1. Hf3TiCN3 [P4mm]: DFT-PBEsol calculated bandgap energy 0.00 eV
2. Y2SSe2 [Immm]: DFT-PBEsol calculated bandgap energy 0.89 eV
3. ZrPd2P2 [P-3m1]: HISS calculated bandgap energy 0.00 eV
4. Sr2CdP2 [Cmc21]: DFT-r2SCAN calculated bandgap energy 1.31 eV
5. 1T-palladium diselenide, at 1 GPa: rVV10 calculated bandgap energy 0.00 eV [expt.: PdSe2 (Pbca) at ambient pressure: band gap 0.4 eV (powder, resistivity)]
6. CaMgC3 [Pmn2_1]: DFT-HSE06 calculated bandgap energy 1.95 eV
7. Pb2Si [P3m1]: DFT-r2SCAN calculated bandgap energy 0.00 eV
8. beryllium telluride [F-43m], +1.5% biaxial strain in the (111) plane, other dimensions held: WC calculated bandgap energy 1.91 eV [expt.: unstrained BeTe (zincblende, F-43m): band gap 2.7 eV]
9. YTeF [R-3m]: DFT-HSE06 calculated bandgap energy 1.11 eV
10. Ag2TaAsO6 [P-1]: DFT-HSE06 calculated bandgap energy 3.23 eV
11. FrAgO2 [Cmcm]: DFT-PBEsol calculated bandgap energy 1.11 eV
12. Ta3AlB8 [P6/mmm]: DFT (LDA) calculated bandgap energy 0.00 eV
13. Ba3Ti2O7 [I4/mmm]: optB86b-vdW+U calculated bandgap energy 2.32 eV
14. RaGa2H6 [R3m]: r2SCAN+rVV10 calculated bandgap energy 2.87 eV
15. TiWInC [P-6m2]: DFT-HSE06 calculated bandgap energy 0.00 eV
16. CrCoGe [P6_3/mmc]: DFT-PBEsol calculated bandgap energy 0.00 eV
17. GeSi4C5 [I-4m2], on the lattice of SnSi4C5: DFT-PBEsol calculated bandgap energy 1.29 eV
18. TaVN2 [Cmc2_1]: HSEsol calculated bandgap energy 0.00 eV
19. TaPt2SSe5 [P3m1]: HSE12+SOC calculated bandgap energy 0.00 eV
20. Ba2SrO3 [Cmcm]: DD-RSH-CAM calculated bandgap energy 5.30 eV
21. La2InSi2 [Immm]: DFT-r2SCAN calculated bandgap energy 0.00 eV
22. CdZnSSe [P3m1], -2.4% biaxial strain in the (0001) plane: DFT-HSE06 calculated bandgap energy 2.14 eV [expt.: Cd0.5Zn0.5S0.5Se0.5 (wurtzite, P63mc): band gap 2.43 eV (film, 300 K, optical transmission)]
23. L21 FeCo2Ga, +1.5% uniaxial strain along [111]: PBEsol+DMFT calculated bandgap energy 0.00 eV [expt.: unstrained FeCo2Ga (Fm-3m): band gap 0 eV (metallic, no gap)]
24. MgLaCuAu [R3m]: vdW-DF-cx calculated bandgap energy 0.00 eV